DFT results

crystal, space group, case, method, remark, result, measured
SnGe, Fmmm, "(100) surface, 5.5 Å film", DFT (LDA), -, work function 4.3 eV, -
FeNi, -, "(110) slab, ≈10 Å thick, Fe → Al substitution at the outermost Fe sites", WC, -, average DOS within approximately ±0.2 eV of the Fermi level 0.721 states/eV per atom; largest atomic spin magnetic moment 2.529 μ_B, -
tetragonal AuI, P4_2/ncm, "isolated sheet, 2 layers thick", r2SCAN+rVV10, -, "computed direct gap Eg,dir 2.074 eV", -
monoclinic ordered AlSe0.75S0.25, Cm, "neutral S_i, 32-atom cell, chemical potentials of the pure elements", DFT (LDA), doubtful: it includes the strain energy of another functional's geometry, E_f -1.3 eV, -
orthorhombic PbSe, Cmcm, "isolated sheet, 1-layer slab", DFT (LDA), -, electron affinity (EA) 3.6 eV, PbSe (Fm-3m): electron affinity = 4.2 eV
monoclinic W2GaCuO8, P2, "neutral Cu_W (6-fold site), 24 atoms/cell", DFT (PBE), -, total magnetic moment per cell 0.998 μ_B; largest atomic spin magnetic moment 0.671 μ_B, -
cubic In2AgNa3, Fd-3m, "Au_Ag, substitution level 1/4", DFT (r2SCAN), -, substitutional energy -0.7 eV, -
(100) tetragonal Sb2POCl surface, P4/nmm, 5.8-Å-thick slab, DFT (PBEsol), -, γ_surf 0.4 J/m2, -
tetragonal NiCoHfSi2, I-4m2, -, DFT (PBEsol), -, lattice parameter a 3.688 Å; cell length c 9.629 Å; density 8.935 g/cm^3; average nearest-neighbor distance 2.356 Å; shortest interatomic distance 2.233 Å, -
trigonal ordered Sc0.5Al0.5N, P-3m1, "Ti_Sc (site 1 of 2), substitution level 1/12", PBE0, doubtful, total magnetic moment per cell 0.333 μ_B; largest atomic spin magnetic moment 0.075 μ_B, -
orthorhombic Sn2Cu5Ag, Amm2, -, PET-OMat-S (machine-learned potential), -, bulk modulus B0 97 GPa, -
cubic MgO, Fm-3m, "Bi_Mg, x_Bi = 6.25%", hybrid DFT (HSE06), "doubtful: the moment doesn't fit the electron count, so bands are partly filled on this k-mesh", computed maximum bandgap in the neighbourhood of the Fermi energy 4.575 eV; computed HOMO-LUMO gap 0.000 eV; total magnetic moment per cell 0.752 μ_B; largest atomic spin magnetic moment 0.185 μ_B, undoped MgO (Fm-3m): band gap = 7.7 eV (approximate)
Mn2FeCoNi12, I4/mmm, -, PBE+rVV10L, doubtful: it includes the strain energy of another functional's geometry, heat of formation -0.1 eV/atom, -
(110) C11b PdTi2 surface, -, 6.6-Å-thick slab, DFT (PBE), -, average nearest-neighbor distance 2.682 Å; film thickness measured between the outermost atomic centers 4.306 Å; shortest interatomic distance 2.658 Å, -
hexagonal Sb2Ge3O9, P6_3/m, "isolated sheet, 2 layers thick", DFT (LDA), -, electron effective mass m* 1.97 m0, -
ferroelectric TaLiO3, -, "Pb_Li, substitution level 1/8", BLYP, doubtful, total magnetic moment per cell 0.024 μ_B; largest atomic spin magnetic moment 0.005 μ_B, -
WTaS2Se2, P-6m2, -, PBE+D3(BJ), -, average DOS within approximately ±0.4 eV of the Fermi level 0.364 states/eV per atom, -
(10-10) trigonal InSc2N3 surface, P-3m1, 5.6-Å-thick slab, DFT (PBEsol), -, γ_surf 2.9 J/m2, -
orthorhombic Sc3LaGe4Si4, C222, -, DFT (PBE), -, density 4.718 g/cm^3; average nearest-neighbor distance 2.570 Å; lattice parameter a 5.395 Å; unit cell dimension b 16.38 Å; cell length c 5.391 Å; mean La–neighbor distance (12 nearest neighbors) 3.212 Å, -
(001) cubic Nb surface, Im-3m, 14.7-Å-thick slab, DFT (PBEsol), -, average nearest-neighbor distance 2.779 Å; film thickness measured between the outermost atomic centers 12.77 Å; shortest interatomic distance 2.728 Å, -
monoclinic In2B2AsP3, Pm, "Zn_In (next to 1 As and 3 P), substitution level 1/8", PET-MAD-S 1.6 (machine-learned potential), -, substitutional energy -0.5 eV, -
(0001) trigonal AlCo2Si2 surface, P-3m1, 13.9-Å-thick slab, DFT (PBEsol), doubtful: it includes the strain energy of another functional's geometry, γ_surf 1.9 J/m2, -
InAlB4N6, Cm, "Zn at the B position (site 2 of 4), 1 in 12", DFT (PBEsol), -, lattice parameter a 10.89 Å; unit cell dimension b 2.793 Å; cell length c 6.702 Å; mean distance between the dopant and its 4 nearest neighbours 1.945 Å; lattice volume change on a per-atom basis 3.739 %, -
(11-20) rhombohedral SnPbSe2 surface, R-3m, 4.3-Å-thick slab, DFT (PBE), -, ionization energy 4.6 eV, -
(11-20) trigonal B2NP surface, P3m1, 8.6-Å-thick slab, DFT (PBEsol), -, ionization energy 4.7 eV, -
rhombohedral VTaNa2O6, R3, -, PBE+U, -, volume per atom 12 Å^3/atom, -
(11-20) trigonal ZnBeO2 surface, P3m1, 7.4-Å-thick slab, SevenNet-l3i5 (machine-learned potential), -, γ_surf 0.5 J/m2, -
monoclinic SnTi2ZrS8, P2, "isolated sheet, 2 layers thick", DFT (r2SCAN), "doubtful: the cells may differ in a second way, such as a distortion that only some of them made, so their differences needn't come from the stated change", ionization energy 6.6 eV, -
monoclinic ordered Mg0.25Cd0.25Zn0.5O, Pm, "F_O (next to 1 Cd, 2 Mg and 1 Zn), x_F = 6.25%", DFT (PBE), -, computed maximum bandgap in the neighbourhood of the Fermi energy 0.615 eV; computed HOMO-LUMO gap 0.000 eV, -
In4AlAs2Sb3, R3m, "(11-20) surface, 6.8 Å film", HSEsol, -, electron affinity (EA) 4.4 eV, -
trigonal SnO2, P3_121, -, DFT (PBEsol), -, volume per atom 16 Å^3/atom, SnO2 (P42/mnm): volume = 11.91 Å³/atom (diffraction)
MgZn2S3, P3m1, "neutral S vacancy (site 1 of 6), 36-atom cell", HSE06@PBE, -, computed maximum bandgap in the neighbourhood of the Fermi energy 2.567 eV; computed HOMO-LUMO gap 2.567 eV, -